First-principles data

Experimentally, unstrained WTe2 (Pmn21) has a density of 9.43 g/cm³. rev-vdW-DF2 gives 2H-WTe2 (under biaxial strain of -1.5% in the (0001) plane) a unit-cell parameter a of 3.482 angstrom, a unit cell dimension c of 14.22 angstrom, a density of 9.762 g cm⁻³, a nearest-neighbor distance averaged over all atoms of 2.728 angstrom, a shortest Te–neighbor distance in the first coordination shell of 2.728 angstrom and a distance from tellurium to the furthest atom in its first coordination sphere of 2.728 angstrom.

PBE+D3(BJ) predicts that CdHgCl2Br2 (P21/m, no. 11) (+0.8% [010] uniaxial strain) has a unit-cell parameter a of 6.813 angstrom, a lattice parameter b of 4.002 angstrom, a unit cell dimension c of 12.43 angstrom, a density of 5.413 g cm⁻³, a nearest-neighbor distance averaged over all atoms of 2.697 angstrom and a shortest Cd–neighbor distance in the first coordination shell of 2.659 angstrom.

DFT-PBEsol gives SnGe6Si (R3m) a unit-cell parameter a of 4.073 angstrom, a unit cell dimension c of 39.88 angstrom, a density of 5.066 g cm⁻³, a nearest-neighbor distance averaged over all atoms of 2.456 angstrom, a shortest Sn–neighbor distance in the first coordination shell of 2.536 angstrom and a distance from tin to the furthest atom in its first coordination sphere of 2.642 angstrom.

rev-vdW-DF2 gives Mo4STe7 (Cm) (+2% biaxial strain in the (001) plane) a unit-cell parameter a of 29.17 angstrom, a lattice parameter b of 3.555 angstrom, a unit cell dimension c of 5.994 angstrom, a density of 7.164 g cm⁻³, a nearest-neighbor distance averaged over all atoms of 2.651 angstrom and a shortest Te–neighbor distance in the first coordination shell of 2.714 angstrom.

DFT-PBE gives Ga2Al2PAs3 (R3m) a unit-cell parameter a of 4.014 angstrom, a unit cell dimension c of 39.36 angstrom, a density of 4.074 g cm⁻³ and a nearest-neighbor distance averaged over all atoms of 2.442 angstrom.

DFT-PBEsol predicts that Ti2Si3C5 (P3m1, no. 156) (at 5 GPa) has a unit-cell parameter a of 3.143 angstrom, a unit cell dimension c of 12.91 angstrom, a density of 3.610 g cm⁻³, a nearest-neighbor distance averaged over all atoms of 1.904 angstrom, a shortest Si–neighbor distance in the first coordination shell of 1.848 angstrom and a distance from silicon to the furthest atom in its first coordination sphere of 1.911 angstrom.

DFT (LDA) predicts that RuCo2 (Amm2, no. 38) has a unit-cell parameter a of 3.967 angstrom, a lattice parameter b of 2.544 angstrom, a unit cell dimension c of 13.06 angstrom, a density of 11.04 g cm⁻³ and a nearest-neighbor distance averaged over all atoms of 2.449 angstrom.

As measured, LiFePO4 (Pnma) has a = 10.336, b = 6.007, c = 4.695 Å (powder X-ray diffraction, on the paper's own axes) and a density of 3.7 g/cm³. DFT-PBEsol gives LiFePO4 (Pnma) a unit-cell parameter a of 10.23 angstrom, a lattice parameter b of 5.965 angstrom, a unit cell dimension c of 4.680 angstrom, a density of 3.669 g cm⁻³, a nearest-neighbor distance averaged over all atoms of 1.695 angstrom and a shortest Li–neighbor distance in the first coordination shell of 2.076 angstrom.

DFT-PBEsol gives Li2NbBiO6 (R-3, no. 148) (+1.5% [0001] uniaxial strain) a unit-cell parameter a of 5.186 angstrom, a unit cell dimension c of 14.53 angstrom, a density of 6.062 g cm⁻³, a nearest-neighbor distance averaged over all atoms of 1.976 angstrom, a shortest Bi–neighbor distance in the first coordination shell of 2.115 angstrom and a distance from bismuth to the furthest atom in its first coordination sphere of 2.115 angstrom.

Experiment gives TiRu (Pm-3m) a = 3.06 Å (CsCl type). DFT-PBE gives B2 TiRu (Pm-3m, no. 221) a unit-cell parameter a of 3.081 angstrom, a density of 8.459 g cm⁻³, a nearest-neighbor distance averaged over all atoms of 2.668 angstrom, a shortest Ru–neighbor distance in the first coordination shell of 2.668 angstrom and a distance from ruthenium to the furthest atom in its first coordination sphere of 2.668 angstrom.

DFT-PBEsol gives TiCo2Al (P4/mmm, no. 123) (-4.5% [001] uniaxial strain) a unit-cell parameter a of 4.118 angstrom, a unit cell dimension c of 2.768 angstrom, a density of 6.817 g cm⁻³, a nearest-neighbor distance averaged over all atoms of 2.481 angstrom, a shortest Ti–neighbor distance in the first coordination shell of 2.481 angstrom and a distance from titanium to the furthest atom in its first coordination sphere of 2.481 angstrom.

DFT-PBEsol gives Li2MnF6 (P42/mnm, no. 136) a unit-cell parameter a of 4.570 angstrom, a unit cell dimension c of 8.781 angstrom, a density of 3.311 g cm⁻³ and a nearest-neighbor distance averaged over all atoms of 1.857 angstrom.

DFT-PBEsol gives TaNb2C3 (P-6m2, no. 187) a unit-cell parameter a of 3.685 angstrom, a unit cell dimension c of 13.17 angstrom, a density of 8.638 g cm⁻³ and a nearest-neighbor distance averaged over all atoms of 2.127 angstrom.

DFT-PBE predicts that B3NP2 (P3m1) (+0.75% uniaxial strain along [11-20]) has a unit-cell parameter a of 3.016 angstrom, a unit cell dimension c of 15.02 angstrom, a density of 3.026 g cm⁻³, a nearest-neighbor distance averaged over all atoms of 1.776 angstrom, a shortest P–neighbor distance in the first coordination shell of 1.880 angstrom and a distance from phosphorus to the furthest atom in its first coordination sphere of 1.976 angstrom.

r2SCAN+D3(BJ) predicts that 2H-WSSe (P63mc, no. 186) has a unit-cell parameter a of 3.233 angstrom, a unit cell dimension c of 12.71 angstrom, a density of 8.515 g cm⁻³, a nearest-neighbor distance averaged over all atoms of 2.449 angstrom, a shortest Se–neighbor distance in the first coordination shell of 2.525 angstrom and a distance from selenium to the furthest atom in its first coordination sphere of 2.525 angstrom.

DFT-PBE predicts that Ta2TiCo9 (P-3m1, no. 164) has a unit-cell parameter a of 5.112 angstrom, a unit cell dimension c of 6.257 angstrom, a density of 11.03 g cm⁻³, a nearest-neighbor distance averaged over all atoms of 2.540 angstrom, a shortest Ti–neighbor distance in the first coordination shell of 2.534 angstrom and a distance from titanium to the furthest atom in its first coordination sphere of 2.556 angstrom.